We ran HSE06@PBE on ZrGeSi2O8 in #12 ((001) plane strained biaxially by +2.4%, remaining dimensions unchanged) and found that its computed band gap is 4.63 eV. In experiments on Ga1.5In0.5O3 (alloy), the band gap is 4.55 eV (PLD film). When ordered Ga1.5In0.5O3 in #8 (at 7.5 GPa) is calculated with PBEsol+D3, the computed band gap is 1.88 eV. We ran PBEsol on Hf2N in #136 (at 8 GPa) and found that its computed band gap is 0.00 eV. When ordered Si2Ge0.5Sn0.5C in #6 (biaxially strained by +4.5% in the (100) plane) is calculated with GFN1-xTB (tight binding), the computed band gap is 0.00 eV. We ran r2SCAN+rVV10 on HfSi3C4 in #160 (using the TiSi3C4 cell parameters) and found that its computed band gap is 1.67 eV. Experiment gives GaN (P63mc) a band gap of 3.39 eV (2H, direct). When hexagonal GaN is calculated with GW (G₀W₀@PBEsol), the computed band gap is 2.85 eV. Measurements on SnO2 (P42/mnm) find a band gap of 3.5 eV (n-type electrode). When SnO2 in #137 (using the ZrO2 cell parameters) is calculated with GW (G₀W₀@PBEsol), the computed band gap is 1.87 eV. In the lab, InN (P63mc) shows a band gap of 0.7 eV (photoluminescence). When wurtzite InN in #186 is calculated with r2SCAN (remark: doubtful: so small a gap may close between the k-points), the computed band gap is 0.08 eV. We ran RPBE on MnRhNiGe in F-43m (on the lattice of MnRhNiSn) and found that its computed band gap is 0.00 eV. We ran PBEsol0 on Al2NP in #26 and found that its computed band gap is 2.01 eV. When NbTl3Se4 in #217 is calculated with HSE06@PBE, the computed band gap is 2.85 eV. When unstrained AlSb (F-43m) is measured, the band gap is 1.6 eV. When AlSb in #216 (biaxially strained by +0.8% in the (001) plane) is calculated with GW (G₀W₀@PBE), the computed band gap is 1.63 eV.